Simulation summary

## Ag1 Cl6 Ir1 Rb2 in #87
DFT-PBEsol results
density ρ: 4.619 g/cc
mean nearest-neighbour distance: 2.560 Å
lattice parameter along the a axis: 6.864 Å
c-axis length: 10.44 Å
mean bond length between the Ag site and its 6 nearest neighbours: 2.681 Å

## Mn3 Si1 Ta2 in #166
DFT-r2SCAN results
formation energy per atom: -0.35 eV atom⁻¹

## B1 In3 P4 in #115
DFT-r2SCAN results
remark: doubtful
electron effective mass m*: 0.27 m_0

## Ru1 W1 in #2
DFT (LDA) results
density of electronic states g(E) within roughly 0.4 eV on either side of the Fermi level: 0.789 states/eV per atom
intraband plasma frequency ωp (isotropic average): 5.372 eV
⟨ρλ⟩ (orientational average): 9.824 10⁻¹⁶ Ω m²

## Cu1 Mn1 Zn6 in #123
DFT-HSE06 results
magnetic moment per atom: 0.49 μ_B/atom

## Ga1 In1 Mg1 Te4 in #82
DFT-PBEsol results
calculated smallest direct gap: 1.210 eV

## Cr1 Hf4 in #87
HSE12s results
density of electronic states g(E) within roughly 0.2 eV on either side of the Fermi level: 0.663 states/eV per atom

## Ag5 Ba2 La1 S1 Se5 in #8, ε_biax = -0.5% in the (010) plane
DFT-HSE06 results
calculated smallest direct gap: 2.179 eV

## CaS3 in Aea2, -1.5% biaxial strain in the (001) plane
DFT-r2SCAN results
remark: doubtful: two programs disagree under PBEsol
lowest zone-center optical phonon frequency (negative if imaginary): 18.12 cm^-1

## Cs1 Nb1 Rb2 Se3 Te1 in #8, ε = +3% along [010], all other strain components zero
PET-OMat-S (machine-learned potential) results
remark: without LO-TO splitting
top zone-centre optical mode: 308 cm^-1

## Al1 Rh1 Ru2 in #10
optB86b-vdW results
V/N: 13.7 Å3/atom

## In2 N1 in #186
DFT-r2SCAN results
density ρ: 7.815 g/cc
mean nearest-neighbour distance: 2.378 Å
lattice parameter along the a axis: 3.396 Å
c-axis length: 10.37 Å
mean bond length between the In site and its 3 nearest neighbours: 2.382 Å

## Ag1 Ge2 Ir1 Sr1 in #119
PET-OMat-S (machine-learned potential) results
elastic stiffness c44: 39.76 GPa
Poisson's ratio (Hill): 0.319
aggregate compressional wave velocity VP: 3.651 km/s
transverse acoustic velocity vT in polycrystalline form: 1.881 km/s
elastic Debye temperature θD: 228.5 K

## Al3 N8 Sc5 in #47
DFT-HSE06 results
V/N: 10.3 Å3/atom

## barium stannate (BaSnO₃) in #63
r2SCAN+D3(BJ)-ATM results
remark: doubtful: it includes the strain energy of another functional's geometry
formation energy per atom: -2.37 eV atom⁻¹

## strontium tellurate (SrTeO₄) in #166
PBEsol+U results
V/N: 12.7 Å3/atom
experimental value: SrTeO4 (Pbcn): volume 15.40 Å³/atom (295 K, diffraction)

## Al1 In1 N4 Sc2 in #160, ε_biax = +1.5% in the (0001) plane
DFT-r2SCAN results
calculated band-gap energy: 1.37 eV

## O4 Si1 Sn1 in #65, applied [001]–[010] shear of +3%
DFT-PBEsol results
calculated smallest direct gap: 2.062 eV

## Ag1 Cl4 In1 in #82
PET-MAD-S 1.6+D3(BJ) (machine-learned potential) results
bulk modulus K: 12 GPa

## B4 Ta1 V1 in #71
PET-OMat-S (machine-learned potential) results
bulk modulus K: 269 GPa

## C1 Ge2 Si3 Sn2 in #38
DFT-PBEsol results
aggregate compressional wave velocity VP: 5.427 km/s
transverse acoustic velocity vT in polycrystalline form: 3.127 km/s
elastic Debye temperature θD: 372.9 K

## Nb1 S3 Se1 W1 in #156
r2SCAN+D3(BJ) results
remark: without LO-TO splitting
top zone-centre optical mode: 414 cm^-1

## GeSiO4 in I-4
DFT-HSE06 results
formation energy per atom: -2.35 eV atom⁻¹

## As1 S1 Si1 in #2, ε_[100] = +1.2%, uniaxial
HSE06+D3 results
calculated smallest direct gap: 2.652 eV
total energy per atom referenced to zero strain: 0.132 meV atom⁻¹
tension-positive uniaxial stress: 0.268 GPa

## Al4 Mg1 Sr1 in #191, ε_[11-20] = +2%, uniaxial
DFT-r2SCAN results
remark: doubtful: the k-mesh, or the interpolation on it, may be too coarse
density ρ: 2.695 g/cc
mean nearest-neighbour distance: 2.840 Å
shortest Sr–neighbor distance in the first coordination shell: 3.425 Å
strain averaged over the two transverse directions: -0.699 %

## Nb2 Sn1 Ti1 in #40
DFT-r2SCAN results
density of electronic states g(E) within roughly 0.2 eV on either side of the Fermi level: 1.394 states/eV per atom

## Nb1 Sc2 Se8 Ta1 in #5
DFT-r2SCAN results
lowest zone-center optical phonon frequency (negative if imaginary): 63.26 cm^-1

## Na2CaGeCl6 in R3
DFT-r2SCAN results
remark: without LO-TO splitting
top zone-centre optical mode: 241 cm^-1

## Cd1 Na2 S2 in #156
PET-OMAD-S (machine-learned potential) results
lowest zone-center optical phonon frequency (negative if imaginary): 88.33 cm^-1
lattice thermal conductivity at 300 K, averaged over x, y and z: 1.451 W/(m K)
κph(300 K) perpendicular to the c axis: 1.701 W/(m K)
κL along the c axis at 300 K: 0.951 W/(m K)
direction-averaged lattice contribution to the thermal conductivity at 300 K with every element isotopically pure: 1.458 W/(m K)

## C4 Ge1 Sn5 in #82
DFT-PBEsol results
V/N: 17.9 Å3/atom

## Hf1 Nb1 Ru1 Zn1 in #139
DFT-PBEsol results
density of electronic states g(E) within roughly 0.4 eV on either side of the Fermi level: 0.782 states/eV per atom
modulus of rigidity (Hill average): 49.72 GPa
polycrystalline Young's modulus (Hill): 136.0 GPa
highest Gamma-point phonon wavenumber of the calculated cell: 216.8 cm^-1
E_mix (ref. Hf₂RuZn and Nb₂RuZn, both P4/mmm): 49.18 meV atom⁻¹
Poisson's ratio (Hill): 0.368

## Ta5Mo in P2/m
r2SCAN+D3(BJ)-ATM+SOC results
density of electronic states g(E) within roughly 0.4 eV on either side of the Fermi level: 1.089 states/eV per atom